Calculated properties

In experiments on TiH2 (Fm-3m), a = 4.447 Å (fcc, made under electron beam, 0.4 Mrad/s, X-ray diffraction). At the LAK level, δ-titanium hydride [#225] shows a lattice parameter a of 4.443 Å.
According to vdW-DF2, NaSmP2S6 [P21/c] has a lattice parameter a of 11.985 Å, a lattice parameter b of 7.460 Å, a lattice constant c of 11.367 Å and a lattice angle β of 110.34 °.
When NaInTe2 (I4/mcm) is measured, a = 8.33 Å. According to r2SCAN+D4, NaInTe2 [#140] has a lattice parameter a of 8.314 Å and a lattice constant c of 7.218 Å.
In the lab, CuAlS2 (I-42d) shows a = 5.334, c = 10.444 Å. At the RPBE level, chalcopyrite copper aluminum disulfide shows a lattice parameter a of 5.398 Å and a lattice constant c of 10.640 Å.
Experimentally, TiSe2 (P-3m1) has a = 3.548, c = 5.988 Å (trigonal C6, 298 K). According to BLYP, 1T-titanium diselenide [#164] (remark: it relaxed far from the starting structure) has a lattice parameter a of 3.647 Å and a lattice constant c of 11.201 Å.
Experiment gives Bi2S3 (Pnma) a = 11.354, b = 3.991, c = 11.188 Å (diffraction, on the paper's own axes). At the optB86b-vdW level, bismuthinite (Bi2S3) [Pnma] shows a lattice parameter a of 11.274 Å, a lattice parameter b of 3.998 Å and a lattice constant c of 11.052 Å.
In the lab, Sm2Ti2O5S2 (I4/mmm) shows a = 3.819, c = 22.964 Å (diffraction). According to optB88-vdW, Sm2Ti2O5S2 [#139] has a lattice parameter a of 3.826 Å and a lattice constant c of 23.203 Å.
When Sc3CrO6 (R-3) is measured, a = 8.82, c = 10.22 Å. According to rev-vdW-DF2, Sc3CrO6 [R-3] has a lattice parameter a of 8.777 Å and a lattice constant c of 10.210 Å.
As measured, TiAu2 (I4/mmm) has a = 3.43 Å. According to optB88-vdW, TiAu2 [#139] has a lattice parameter a of 3.462 Å and a lattice constant c of 8.602 Å.
Experiment gives Ba3Er2P4S16 (Pbcn) a = 19.078, b = 10.241, c = 12.568 Å (293 K, diffraction, on the paper's own axes). At the vdW-DF3-opt2 level, Ba3Er2P4S16 [#60] shows a lattice parameter a of 18.959 Å, a lattice parameter b of 10.181 Å and a lattice constant c of 12.522 Å.
When Bi2O2(SeO3) (Aem2) is measured, a = 11.425, b = 16.244, c = 5.487 Å (293 K, diffraction, on the paper's own axes). According to revPBE, α-Bi2O2(SeO3) [#39] has a lattice parameter a of 12.282 Å, a lattice parameter b of 17.029 Å and a lattice constant c of 5.625 Å.
Experimentally, CsCaCl3 (Pm-3m) has a = 5.396 Å (perovskite). At the r²SCAN level, cubic perovskite CsCaCl3 [Pm-3m] shows a lattice parameter a of 5.406 Å.
As measured, Cu2GeS3 (Cc) has a = 6.439, b = 11.307, c = 6.42 Å (polycrystal, powder XRD, on the paper's own axes). At the vdW-DF3-opt2 level, monoclinic copper germanium sulfide shows a lattice parameter a of 6.444 Å, a lattice parameter b of 11.244 Å, a lattice constant c of 6.482 Å and a lattice angle β of 109.07 °.
Measurements on HoIr (Pm-3m) find a = 3.383 Å (diffraction). At the r²SCAN level, HoIr [#221] shows a lattice parameter a of 3.390 Å.
When U3Si (I4/mcm) is measured, a = 6.03, c = 8.7 Å (SiU3 type). At the PBEsol level, tetragonal triuranium silicide shows a lattice parameter a of 5.908 Å and a lattice constant c of 8.428 Å.
In experiments on TbB2 (P6/mmm), a = 3.28, c = 3.86 Å (hexagonal). According to revPBE+D3, AlB2-type terbium diboride has a lattice parameter a of 3.261 Å and a lattice constant c of 3.873 Å.
According to BLYP, Ba9SrTi10O30 [#75] (remark: it relaxed far from the starting structure) has a lattice parameter a of 8.827 Å and a lattice constant c of 9.256 Å.
In the lab, CoF2 (P42/mnm) shows a = 4.695, c = 3.179 Å (rutile). According to PBE, rutile-type cobalt(II) fluoride has a lattice parameter a of 4.736 Å and a lattice constant c of 3.213 Å.
Experiment gives HgF (I4/mmm) a = 3.67, c = 10.9 Å (D3_1 type). According to PBEsol, HgF [I4/mmm] has a lattice parameter a of 3.681 Å and a lattice constant c of 10.884 Å.
In the lab, BaMn2As2 (I4/mmm) shows a = 4.168, c = 13.468 Å (tetragonal ThCr2Si2-type, 300 K, neutron powder diffraction). At the BEEF-vdW level, barium manganese arsenide [#139] shows a lattice parameter a of 4.158 Å and a lattice constant c of 13.498 Å.
Experiment gives ScPt3 (Pm-3m) a = 3.954 Å (diffraction). At the SCAN level, L12 ScPt3 [Pm-3m] shows a lattice parameter a of 3.942 Å.
In experiments on RbFeMo2O8 (P-3m1), a = 5.69, c = 7.48 Å. At the revPBE level, rubidium iron molybdate [#164] shows a lattice parameter a of 5.794 Å and a lattice constant c of 8.322 Å.
Experimentally, CaAl2Si2O7(OH)2·H2O (Cmcm) has a = 5.85, b = 8.79, c = 13.122 Å (orthorhombic room-temperature phase (Cmcm), 300 K, X-ray diffraction, on the paper's own axes). According to MS2, CaAl2Si2O7(OH)2·H2O [#63] has a lattice parameter a of 5.833 Å, a lattice parameter b of 8.817 Å and a lattice constant c of 13.123 Å.
As measured, BaWO4 (I41/a) has a = 5.61, c = 12.71 Å. At the rev-vdW-DF2 level, scheelite-type BaWO4 [I41/a] shows a lattice parameter a of 5.635 Å and a lattice constant c of 12.690 Å.
In the lab, NH6AsO4 (I-42d) shows a = 7.699 Å (298 K). According to r2SCAN+rVV10, NH6AsO4 [I-42d] has a lattice parameter a of 7.577 Å and a lattice constant c of 7.606 Å.
In experiments on InCl (P213), a = 12.37 Å (cubic). According to r2SCAN0, α-indium(I) chloride has a lattice parameter a of 12.437 Å.
In experiments on Li2ZrO3 (C2/c), a = 5.427, b = 9.031, c = 5.423 Å (powder X-ray diffraction, on the paper's own axes). At the HSE06 level, m-lithium zirconate shows a lattice parameter a of 5.403 Å, a lattice parameter b of 8.990 Å, a lattice constant c of 5.410 Å and a lattice angle β of 112.73 °.
When InTaO4 (P2/c) is measured, a = 4.829, b = 5.779, c = 5.159 Å (powder XRD, on the paper's own axes). According to optB88-vdW, wolframite InTaO4 [P2/c] has a lattice parameter a of 4.865 Å, a lattice parameter b of 5.850 Å, a lattice constant c of 5.206 Å and a lattice angle β of 91.28 °.
Measurements on FeTe2 (Pnnm) find a = 5.29, b = 6.27, c = 3.86 Å (on the paper's own axes). At the rev-vdW-DF2 level, marcasite iron ditelluride [#58] shows a lattice parameter a of 5.240 Å, a lattice parameter b of 6.234 Å and a lattice constant c of 3.869 Å.
Measurements on BaMn2P2 (I4/mmm) find a = 4.037, c = 13.061 Å. According to PBE0, BaMn2P2 [I4/mmm] has a lattice parameter a of 4.097 Å and a lattice constant c of 13.190 Å.
Experiment gives AgBiP2S6 (P-1) a = 6.383, b = 7.144, c = 9.537 Å (single crystal, 298 K, single-crystal X-ray diffraction, on the paper's own axes). At the SCAN level, AgBiP2S6 [#2] shows a lattice parameter a of 6.440 Å, a lattice parameter b of 7.299 Å, a lattice constant c of 9.771 Å, a unit-cell parameter α of 93.54 °, a lattice angle β of 90.42 ° and a unit-cell parameter γ of 96.08 °.
In experiments on RuAs2 (Pnnm), a = 5.428, b = 6.183, c = 2.969 Å (diffraction, on the paper's own axes). At the r²SCAN level, marcasite-type ruthenium diarsenide [#58] shows a lattice parameter a of 5.438 Å, a lattice parameter b of 6.210 Å and a lattice constant c of 3.003 Å.